* LaBiAl2O6 (P4/mmm): MACE-MPA-0 (machine-learned potential) lowest optical phonon at the zone centre (negative if imaginary) -131.8 cm⁻¹
* AlInMnO4 (Imma, no. 74): r2SCAN magnetic moment 0.00 μB per atom
* PbSiO4 (P2_1, no. 4): r2SCAN electron effective mass 0.67 electron masses
* TaHfZr2Ge4 (Pmmm, no. 47), biaxially strained by +1% in the (010) plane: PET-OMAD-S (machine-learned potential) volume 18.2 Å³ per atom
* Nb4HfN5 (I4/mmm, no. 139), +0.75% strain applied along the [001] axis: PBE mean transverse strain -0.107 %
* hexagonal Ta5Si3: PBE (remark: doubtful: it includes the strain energy of another functional's geometry) energy relative to the Fmmm structure 113.1 meV/atom
* Al4Ni15V (P4/mmm, no. 123): PBE formation energy -0.41 eV per atom
* Ti2ZrBa3O9 (P4mm, no. 99), biaxially strained by +1% in the (001) plane: SCAN (remark: doubtful: the cell isn't fully relaxed) computed smallest direct gap 2.289 eV
* WNbTe4 (P-6m2, no. 187), biaxially strained by -3% in the (0001) plane: PBE computed band gap 0.00 eV
* w-BN: PBEsol lowest optical phonon at the zone centre (negative if imaginary) 468.2 cm⁻¹
* HgSe (P3_121, no. 152), same cell size and shape as HgS: PBEsol (remark: doubtful) density of states within about 0.2 eV of the Fermi level 0.418 states/eV per atom
* CuAgRbBr4 (P4/nmm, no. 129): r2SCAN+D3(BJ) density of states within about 0.4 eV of the Fermi level 0.195 states/eV per atom
* In4Ga4P5As3 (Cm), +0.8% uniaxial strain along [010]: HSE06 computed band gap 1.05 eV
* CaLiN (Pnma, no. 62), ε_biax = +2% in the (001) plane, all other strains zero: r2SCAN computed band gap 1.81 eV
* zinc-blende ZnSe (F-43m, no. 216), +2% strain applied along the [111] axis: MACE-MPA-0 (machine-learned potential) energy relative to the unstrained cell 2.709 meV/atom, uniaxial stress, positive in tension 1.832 GPa
* cubic CaTiO3 (Pm-3m), at 3 GPa: PBEsol volume 11.2 Å³ per atom; vs lab value: CaTiO3 (Pnma) at ambient pressure: volume = 11.17 Å³/atom (diffraction)
* rock-salt InSe (Fm-3m): LDA (VWN) (remark: doubtful: it includes the strain energy of another functional's geometry) energy relative to the R3m structure 31.82 meV/atom
* L12 TiCo3 (Pm-3m): PBE lowest optical phonon at the zone centre (negative if imaginary) 176.3 cm⁻¹
* BaSb2O6 (P-31m, no. 162): PW91 computed band gap 2.47 eV
* TaAlO4 (C2/m, no. 12), P-1 ordered phase, 65% dissimilar pairs: PBE0@PBE computed band gap 6.00 eV
* TiSiC2 (P6_3mc, no. 186): PBE formation energy -0.10 eV per atom
* GaS, sheet: PBEsol lowest optical phonon at the zone centre (negative if imaginary) 68.17 cm⁻¹
* SnSi3O8 (C2, no. 5): PBE electron effective mass 0.71 electron masses
* Sn3Ti5 (P6_3/mcm, no. 193), biaxially strained by -1.2% in the (0001) plane: PBE strain normal to the (0001) plane 0.544 %